Simulation summary

At the r²SCANh level, SrNi4O8 (strontium nickel oxide) (R-3m, No. 166) shows a calculated lowest direct bandgap of 1.20 eV, a calculated electronic band gap E_g with SOC included of 1.18 eV, a crystal density of 4.56 g cm⁻³ and an energy relative to competing phases of 37 meV/atom.
At the hybrid DFT (HSE06) level, Ag4HgGe2S7 (Cc, No. 9) shows a calculated lowest direct bandgap of 1.74 eV and a calculated electronic band gap E_g with SOC included of 1.65 eV.
At the hybrid DFT (HSE06) level, scheelite-type lanthanum orthoarsenate shows a calculated lowest direct bandgap of 6.28 eV.
According to DFT (r2SCAN), barium tetragermanate-type BaSi4O9 (P321, No. 150) has a calculated lowest direct bandgap of 5.32 eV.
According to hybrid DFT (HSE06), barium thorium oxide (BaThO3) (Pm-3m, No. 221) has a calculated lowest direct bandgap of 4.62 eV.
At the hybrid DFT (HSE06) level, Mg3ZnTe4 (I-42m) shows a calculated lowest direct bandgap of 2.94 eV and a calculated electronic band gap E_g with SOC included of 2.65 eV.
According to hybrid DFT (HSE06), Ba2PrGaS5 (barium praseodymium gallium sulfide) (Ima2, No. 46) (remark: 4f levels left out) has a calculated lowest direct bandgap of 2.82 eV and a calculated electronic band gap E_g with SOC included of 2.81 eV.
At the hybrid DFT (HSE06) level, bismuth scandium oxide (BiScO3) (R3c, No. 161) shows a calculated lowest direct bandgap of 4.49 eV, a calculated electronic band gap E_g with SOC included of 4.07 eV, a crystal density of 7.19 g cm⁻³ and an energy relative to competing phases of 37 meV/atom.
According to hybrid DFT (HSE06), red lead (Pb3O4) has a calculated lowest direct bandgap of 2.23 eV, a calculated electronic band gap E_g with SOC included of 2.11 eV, a crystal density of 8.61 g cm⁻³ and an energy relative to competing phases of -41 meV/atom. Experimentally, it has a band gap of 2.14 eV (red lead) and a density of 9.1 g/cm³ (298 K).
According to hybrid DFT (HSE06), NaCuZrSe3 (sodium copper zirconium selenide) (Pnma, No. 62) has a calculated lowest direct bandgap of 1.04 eV. When it is measured, the band gap is 1.0 eV (powder, diffuse reflectance).
According to hybrid DFT (HSE06), CuInSnS4 (copper indium tin sulfide) (P4_122, No. 91) has a calculated lowest direct bandgap of 1.91 eV and a calculated electronic band gap E_g with SOC included of 1.74 eV. In the lab, CuInSnS4 (I-4) shows a band gap of 1.4 eV (nanostructure, UV-vis absorption). In the lab, CuInSnS4 (alloy, Fd-3m) shows a band gap of 1.52 eV (UV-vis-NIR spectroscopy).
According to hybrid DFT (HSE06), MgSnN2 (Pna21) has a calculated lowest direct bandgap of 2.27 eV. When MgSnN2 (alloy, Fm-3m) is measured, the band gap is 2.3 eV.
According to hybrid DFT (HSE06), Bi2O2(SO4) (C2/c) has a calculated lowest direct bandgap of 4.32 eV.
According to hybrid DFT (HSE06), CuBe2GaS4 (I-4) has a calculated lowest direct bandgap of 3.36 eV, a calculated electronic band gap E_g with SOC included of 3.35 eV, a crystal density of 3.54 g cm⁻³ and an energy relative to competing phases of 19 meV/atom.
At the hybrid DFT (HSE06) level, magnesite (magnesium carbonate) shows a calculated lowest direct bandgap of 7.68 eV.
According to hybrid DFT (HSE06), Na2Sn(SO4)2 (R-3m, No. 166) has a calculated lowest direct bandgap of 5.44 eV and a calculated electronic band gap E_g with SOC included of 5.12 eV.
According to DFT (r2SCAN), SrRu2O6 (strontium ruthenium oxide) (P-31m, No. 162) has a calculated lowest direct bandgap of 1.19 eV. In experiments on it, the band gap is 0.4 eV (single crystal, 10 K, Ru L3 RIXS).
According to hybrid DFT (HSE06), BeCdGe2P4 (I-4) has a calculated lowest direct bandgap of 2.01 eV and a crystal density of 4.08 g cm⁻³.
At the hybrid DFT (HSE06) level, Cd4Te3Se (I-42m, No. 121) shows a calculated lowest direct bandgap of 1.43 eV and a calculated electronic band gap E_g with SOC included of 1.17 eV.
According to hybrid DFT (HSE06), La3CuSiS7 (P6_3, No. 173) has a calculated lowest direct bandgap of 2.81 eV and a calculated electronic band gap E_g with SOC included of 2.63 eV.
According to hybrid DFT (HSE06), CuTaS3 (copper tantalum sulfide) (Pnma, No. 62) has a calculated lowest direct bandgap of 1.14 eV. Experimentally, CuTaS3 (Pnma) has an optical gap of 1.0 eV (roughly, at an unstated temperature, by diffuse reflectance, on a powder).
At the HSE06+D3 level, In3AlAs4 (indium aluminum arsenide) (P-43m, No. 215) shows a calculated lowest direct bandgap of 1.23 eV, a calculated electronic band gap E_g with SOC included of 1.11 eV, a crystal density of 5.38 g cm⁻³ and an energy relative to competing phases of 9 meV/atom.
According to hybrid DFT (HSE06), SrHf(BO3)2 (R-3, No. 148) has a calculated lowest direct bandgap of 7.19 eV and a calculated electronic band gap E_g with SOC included of 7.08 eV.
According to hybrid DFT (HSE06), lanthanum copper oxytelluride (LaCuOTe) (P4/nmm, No. 129) has a calculated lowest direct bandgap of 2.29 eV, a calculated electronic band gap E_g with SOC included of 2.06 eV, a crystal density of 6.99 g cm⁻³ and an energy relative to competing phases of -20 meV/atom. Measurements on it find a band gap of 2.4 eV (powder, optical measurement) and a band gap of 2.31 eV (P4/nmm, 298 K, bulk).